SrAl2O4 (Ama2) by r2SCAN+D3(BJ) -> calculated largest spacing between adjacent energy levels near the Fermi level 4.527 eV, calculated gap between the highest occupied and lowest unoccupied levels 4.527 eV [expt.: SrAl2O4 (P21): band gap 6.5 eV]
Si<sub>2</sub>CN<sub>4</sub> (No. 41), Mn substituting for Si, with 12.5% manganese by HSE06 -> calculated largest spacing between adjacent energy levels near the Fermi level 1.862 eV, calculated gap between the highest occupied and lowest unoccupied levels 1.862 eV, net spin magnetisation per cell 3 μ_B